{"formula": "monoclinic RuPt5Al6", "sg": "No. 12", "xc": "SG4", "formation energy from the elements [eV per atom]": -0.92}
{"formula": "monoclinic Zr4PdPtSi4", "sg": "No. 12", "xc": "DFT (PBEsol)", "formation energy from the elements [eV per atom]": -1.07}
{"formula": "tetragonal TiIrCoGe", "sg": "No. 119", "case": "+2% [001] uniaxial strain", "xc": "HSE06 hybrid DFT", "V/N [Å^3/atom]": 13.3}
{"formula": "InGaAt6", "sg": "C2", "xc": "B1WC", "computed band gap [eV]": 1.42}
{"formula": "palmierite-type barium orthovanadate", "xc": "PET-OMAD-S (machine-learned potential)", "V/N [Å^3/atom]": 15.6, "experiment": "volume = 15.88 Å³/atom (diffraction)"}
{"formula": "orthorhombic Rh2PtCuAl4", "sg": "No. 21", "xc": "r2SCAN meta-GGA", "N(E) within ~0.2 eV of EF [states/eV per atom]": 0.291}
{"formula": "trigonal In3AlAs2Bi2", "sg": "No. 156", "case": "in the In3AlAs2Sb2 lattice", "xc": "DFT (PBEsol)", "N(E) within ~0.2 eV of EF [states/eV per atom]": 0.150}
{"formula": "KBrCl2", "sg": "R-3m", "xc": "r2SCAN meta-GGA", "V/N [Å^3/atom]": 28.8}